Computed values

| Formula | Symmetry | System | Functional | Volume [Å³ per atom] | measured |
|---|---|---|---|---|---|
| Nb4AsP3 | Cc | Cc order with 50% unlike pairs | GGA-PBE | 16.4 | - |
| orthorhombic ordered Hf0.25Ti0.75Si | Pmn21, No. 31 | biaxially strained by -1.5% in the (001) plane | PET-MAD-S 1.6 (machine-learned potential) | 15.0 | - |
| rhombohedral diantimony trisulfide | R-3m, No. 166 | - | LDA | 22.7 | Sb2S3 (Pnma): volume = 24.30 Å³/atom (diffraction) |
| trigonal InGa3Se3S | P3m1, No. 156 | - | PET-OMat-S+D3(BJ) (machine-learned potential) | 24.9 | - |
| GeC2O6 | C2 | - | vdW-DF-cx | 9.0 | - |
| TaMo | Cmmm | - | GGA-PBEsol | 16.4 | - |
| orthorhombic SnPbZrTiO6 | Imm2, No. 44 | biaxially strained by +1.2% in the (001) plane | r²SCAN | 13.7 | - |
| SiGe | I-4m2 | - | LDA | 16.4 | - |
| orthorhombic Y5VCu5 | Cmcm, No. 63 | - | GGA-PBE | 21.3 | - |
| MgSnN2 | R3m | +1% biaxial strain in the (11-20) plane | LDA | 14.2 | - |
| hexagonal Ti3Co3Ge2Si | P-6, No. 174 | biaxially strained by +1% in the (0001) plane | SevenNet-0 (machine-learned potential) | 13.6 | - |
| BaSrO4 | I422 | - | MACE-MPA-0 (machine-learned potential) | 15.6 | - |